Task: estimate the MACE-MPA-0 (machine-learned potential) result for Co3Cu4Pt (P3m1) (+1.6% biaxial strain in the (0001) plane).
Answer: atomic volume 12.6 A^3/atom

Q: What does PET-OMat-S+D3(BJ) (machine-learned potential) give for beta-GaS (P63/mmc) (-1.6% biaxial strain in the (0001) plane)?
A: The atomic volume is 21.0 A^3/atom.
In experiments on unstrained GaS (P63/mmc), the volume is 21.57 Å³/atom (diffraction).

Q: What does r²SCAN+rVV10 give for GaB<sub>5</sub>N<sub>5</sub>P (#156)?
A: The atomic volume is 9.3 A^3/atom.

Q: What does optB88-vdW give for A-type Lu<sub>2</sub>O<sub>3</sub> (#164)?
A: The atomic volume is 13.0 A^3/atom.
In the lab, Lu2O3 (I213) shows a volume of 14.02 Å³/atom (diffraction).

Task: estimate the PET-MAD-S 1.6 (machine-learned potential) result for hafnium titanium oxide (HfTi<sub>3</sub>O<sub>8</sub>) (#21).
Answer: atomic volume 12.0 A^3/atom

Task: estimate the EAM (force field) result for the Zr-Co-Cu compound Zr<sub>2</sub>CoCu (#6) (remark: doubtful: it relaxed to a cell whose proportions differ from the given one's by over 8%).
Answer: atomic volume 16.2 A^3/atom

Task: estimate the DFT-r2SCAN result for cinnabar-type HgTe.
Answer: atomic volume 33.0 A^3/atom
When HgTe (F-43m) is measured, the volume is 33.50 Å³/atom (diffraction).

Task: estimate the DFT-PBE result for CdSc2Te4 (I-4).
Answer: atomic volume 38.1 A^3/atom

Task: estimate the DFT-PBE result for the Ru-Ir compound Ru<sub>11</sub>Ir (#25).
Answer: atomic volume 13.8 A^3/atom

Q: What does DFT-PBEsol give for Al2O3 (R-3)?
A: The atomic volume is 9.0 A^3/atom.
Experimentally, Al2O3 (R-3c) has a volume of 8.47 Å³/atom (diffraction).

Q: What does PET-MAD-S 1.6 (machine-learned potential) give for zirconium titanium nitride (Zr<sub>2</sub>Ti<sub>3</sub>N<sub>5</sub>) (#166) (biaxially strained by -1% in the (0001) plane)?
A: The atomic volume is 10.5 A^3/atom.

Q: What does DFT-r2SCAN give for Fe3Sn (Pm-3m)?
A: The atomic volume is 14.0 A^3/atom.
In the lab, Fe3Sn (P63/mmc) shows a volume of 13.98 Å³/atom (diffraction).

Q: What does SevenNet-l3i5 (machine-learned potential) give for CuS (P63mc)?
A: The atomic volume is 17.6 A^3/atom.
Measurements on CuS (P63/mmc) find a volume of 16.97 Å³/atom (diffraction).

Task: estimate the PBE+D3(BJ)-ATM result for BaSrHf2O6 (P4/mmm) (+1% uniaxial strain along [010]).
Answer: atomic volume 14.5 A^3/atom

Task: estimate the PBE+D3(BJ) result for HgO2 (Pa-3).
Answer: atomic volume 14.4 A^3/atom
In the lab, HgO2 (Pbca) shows a volume of 14.62 Å³/atom (diffraction).

Q: What does DFT-r2SCAN give for titanium niobium silicide (TiNbSi<sub>4</sub>) (#11)?
A: The atomic volume is 14.6 A^3/atom.

Q: What does EAM (force field) give for the Ta-Mo-Co compound Ta<sub>2</sub>Mo<sub>3</sub>Co<sub>3</sub> (#38)?
A: The atomic volume is 14.6 A^3/atom.

Task: estimate the DFT-PBE result for hexagonal Co<sub>2</sub>Ge (#194) (external pressure of 8 GPa).
Answer: atomic volume 11.1 A^3/atom

Q: What does WC give for Al4B4Sb5As3 (P3m1)?
A: The atomic volume is 21.5 A^3/atom.

Task: estimate the DFT-PBEsol result for Ge (Ia-3).
Answer: atomic volume 20.9 A^3/atom
Experiment gives Ge (Fd-3m) a volume of 22.63 Å³/atom (298 K, diffraction).

Task: estimate the MACE-MPA-0 (machine-learned potential) result for the Co-Au-Sn compound CoAuSn<sub>8</sub> (#21).
Answer: atomic volume 24.2 A^3/atom

Task: estimate the DFT-PBEsol result for MoP2 (C2/m) (+2% uniaxial strain along [010]).
Answer: atomic volume 14.5 A^3/atom

Q: What does rev-vdW-DF2 give for GeSnC<sub>2</sub> (#187)?
A: The atomic volume is 17.5 A^3/atom.

Task: estimate the DFT-r2SCAN result for potassium rubidium copper oxide (KRbCu<sub>2</sub>O<sub>3</sub>) (#166) (external pressure of 3 GPa).
Answer: atomic volume 20.6 A^3/atom